Simulation summary

Task: estimate the r2SCAN result for a (010) slab of Al2As4Ga3Sb (space group No. 44) (4.1 Å slab).
Answer: theoretical Eg 1.42 eV

Task: estimate the r2SCAN result for a Zr_Ta center in NbO5Ta (space group No. 10) (1 out of 4).
Answer: a-axis lattice constant 3.866 angstrom, b 7.722 angstrom, cell parameter along the c axis 6.795 angstrom, average nearest-neighbor distance at the 6-coordinate dopant site 2.084 angstrom and change in cell volume per atom 1.495 %

Q: What does PET-MAD-S 1.6 (machine-learned potential) give for Al5P2As3 (space group Cm)?
A: The atomic volume is 21.9 Å³ per atom.

Task: estimate the PBE result for Mg substituting for In in K2NaInP2 (space group C2/c) (1 in 4).
Answer: a-axis lattice constant 9.368 angstrom, b 15.16 angstrom, cell parameter along the c axis 6.649 angstrom, average nearest-neighbor distance at the 4-coordinate dopant site 2.664 angstrom and change in cell volume per atom -1.022 %

Task: estimate the optB88-vdW result for Bi2S3Sb2Te3 (space group No. 8).
Answer: atomic volume 31.2 Å³ per atom

Q: What does HSE06+D3(BJ) give for a (110)-oriented slab of SZn (~10 Å thick, outermost S replaced by Se)?
A: The theoretical lowest direct bandgap is 3.251 eV.

Q: What does HSE06 give for Pb substituting for Li in KLiTe (space group P4/nmm) (under +1.5% of biaxial strain in the (001) plane, 1 in 8) (remark: doubtful: a missing or small moment may come from starting with too little spin, or none)?
A: The theoretical largest eigenvalue gap in the neighborhood of the Fermi level is 1.812 eV, the theoretical gap between the highest occupied and lowest unoccupied levels is 0.000 eV, the total spin moment ms of the cell is 0.000 μB and the highest spin moment of any atom is 0.000 μB.

Q: What does r2SCAN+SOC give for N5Nb3Ta2 (space group No. 187)?
A: The density of states N(E) averaged over approximately EF ± 0.4 eV is 0.072 states/eV per atom.

Q: What does revTPSS give for AsO8PV2 (space group No. 38)?
A: The highest spin moment of any atom is 1.822 μB.

Task: estimate the PBE+D3(BJ) result for SSeTi (space group No. 164).
Answer: formation energy per atom -1.13 eV/atom

Task: estimate the LDA result for the (001) surface of CuS2 (space group Pa-3) (8.6 Å film).
Answer: surface formation energy 0.48 J m-2

Q: What does PBEsol give for Pb6S5Se (space group No. 164)?
A: The formation energy per atom is -0.55 eV/atom.

Task: estimate the HSE06@PBE result for r-BN.
Answer: theoretical Eg 5.36 eV
In experiments on BN (R3m), the optical gap is 5.95 eV (3-layer polytype, 8 K, micro-photoluminescence).

Task: estimate the PBEsol result for a (100) slab of FeNi4Pd2 (space group No. 12) (4.2 Å slab).
Answer: work function 4.82 eV

Q: What does mBJ give for a Te_As center in AlAs (1 out of 16) (remark: doubtful)?
A: The total spin moment ms of the cell is 0.023 μB and the highest spin moment of any atom is 0.000 μB.

Q: What does PBEsol give for GeO4Sn (space group No. 14)?
A: The atomic volume is 9.9 Å³ per atom.

Task: estimate the PBE+D3(BJ) result for a freestanding sheet of 3R-S2W (space group No. 160) (1 ML).
Answer: cleaving energy 0.55 J m-2

Task: estimate the PBE result for the (001) surface of NiAl (space group Pmmn) (15.3 Å film).
Answer: theoretical Eg 0.00 eV
In experiments on bulk NiAl (CsCl structure, Pm-3m), the band gap is 0 eV (metallic, no gap).

Task: estimate the PBEsol result for Al3GaO8Rb4 (space group No. 115).
Answer: formation energy per atom -2.38 eV/atom

Task: estimate the r2SCAN result for a (110) slab of GaInP2 (space group No. 31) (10.7 Å slab).
Answer: ionization potential 4.81 eV

Task: estimate the WC result for the (100) surface of ZrTi5N6 (space group C2/m) (19.2 Å film).
Answer: density of states N(E) averaged over approximately EF ± 0.2 eV 0.436 states/eV per atom

Q: What does SevenNet-0 (machine-learned potential) give for Ge2Nb (space group No. 139)?
A: The atomic volume is 16.9 Å³ per atom.

Task: estimate the PBE+D2 result for a freestanding sheet of GeSb2SeTe3 (remark: doubtful).
Answer: electron affinity (EA) 4.00 eV

Task: estimate the LDA result for a (010) slab of B2CoNi (space group No. 38) (7.3 Å slab).
Answer: work function 5.16 eV

Task: estimate the PBE+D3(BJ) result for the (100) surface of MgPbO2 (space group P4/nmm) (4.0 Å film).
Answer: electron affinity (EA) 2.76 eV

Q: What does r2SCAN+D3(BJ) give for trirutile Bi2MgO6?
A: The formation energy per atom is -1.43 eV/atom.

Q: What does PBE0@PBE give for a (010) slab of GeO4Si (space group No. 14) (8.7 Å slab)?
A: The theoretical lowest direct bandgap is 5.548 eV.

Q: What does r2SCAN+D3(BJ) give for Mo2ReS8W (space group No. 25)?
A: The density of states N(E) averaged over approximately EF ± 0.4 eV is 0.231 states/eV per atom.

Q: What does r2SCAN give for a (001) slab of monoclinic HfO2 (7.9 Å slab) (remark: doubtful: it includes the strain energy of another functional's geometry)?
A: The surface formation energy is 1.58 J m-2.

Q: What does PBE give for a (11-20) slab of BiNaS2 (space group No. 166) (4.0 Å slab)?
A: The electron affinity (EA) is 2.50 eV.

Task: estimate the PBE+D3 result for a (11-20) slab of 3R-CuInO2 (8.4 Å slab).
Answer: ionization potential 4.56 eV

Q: What does PBE+D3(BJ) give for a freestanding sheet of CdI2-type HfSe2 (number of layers: 3)?
A: The ionization potential is 5.44 eV.